Calculated properties

crystal  space group  system  measured  theory  mean atomic volume [Å^3/atom]
ScPS4  P21/c  -  -  DFT (r2SCAN)  26.3
CuMg3SbF5  Amm2  -  -  r²SCAN+rVV10  14.9
Bi2 Cs3 Cu3 S6  C2/m  -  -  r²SCANh  28.2
F6 K1 Na1 Ti1  P2_12_12_1  -  -  DFT (r2SCAN)  15.2
Cr1 F5 O1 Tc1  Pc  -  -  r²SCAN+U  12.3
Ge1 S1 Se3  P1  -  -  r²SCAN+rVV10  27.2
Ir1 Se2  P-3m1  spin-paired calculation  Ir1 Se2 (Pnma): volume = 19.35 Å³/atom (diffraction)  r²SCAN+rVV10  21.5
Fe1 N6 P3  Ibam  -  -  r²SCAN+rVV10  10.5
Ce1 Cu1 Se2  P2_1/c  -  volume = 22.62 Å³/atom (diffraction)  DFT (r2SCAN)  22.8
Ac1 Mn1 N2  Pmmn  -  -  DFT (r2SCAN)  14.6
Al2 C2 Mn3 V1  P6_3/mmc  -  -  DFT (r2SCAN)  11.5
La2 O6 Pd1 Si1  P1  -  -  DFT (r2SCAN)  14.7
Fe3 Li2 N3  Cmcm  -  -  DFT (r2SCAN)  9.9
BaGa2Si4  Cmc21  no spin  -  DFT (r2SCAN)  21.4
Co8 O10 Te1  I-4m2  -  -  r²SCAN+U+rVV10  12.5
Fe2 Se3  Pmmn  -  -  DFT (r2SCAN)  25.1
Cu4 O4 S1 Se1  P4/n  -  -  r²SCAN+rVV10  13.5
HoCr2Si2  I4/mmm  -  volume = 16.07 Å³/atom (diffraction)  DFT (r2SCAN)  16.7
Ni3AgAs3  P3m1  -  -  r²SCAN+rVV10  15.1
Ga1 Mo1 Te2  Pnnm  -  -  r²SCAN+rVV10  26.1
half-Heusler ZrNiSn  -  -  volume = 19.04 Å³/atom (diffraction)  DFT (r2SCAN)  19.1
Ag1 P3 Ru2  P2_1/m  spin-paired calculation  -  r²SCAN+rVV10  14.8
Al2 Fe1 Rh1  Fm-3m  spin-paired calculation  -  DFT (r2SCAN)  12.4
LaSnF5  P21/m  no spin  -  r²SCAN+rVV10  16.8
Ag5 S4 Ti1  P-1  -  -  r²SCAN+rVV10  18.8
Cu1 Fe1 O2  P3m1  -  Cu1 Fe1 O2 (R-3m): volume = 11.41 Å³/atom (diffraction)  r²SCAN+U  12.0
Ba3 N4 Sn3  P-1  -  -  DFT (r2SCAN)  25.6
Y2HfFe6Ru3B6  R-3m  -  -  DFT (r2SCAN)  11.6
anti-Ruddlesden–Popper Ca4As2O  I4/mmm  -  -  DFT (r2SCAN)  22.6
Ge1 In1  P2_1/m  -  -  DFT (r2SCAN)  25.2
Ag4NiTe4  P21/c  -  -  r²SCAN+rVV10  23.1
CsNa7S20  P21/c  -  -  hybrid DFT (HSE06)  25.8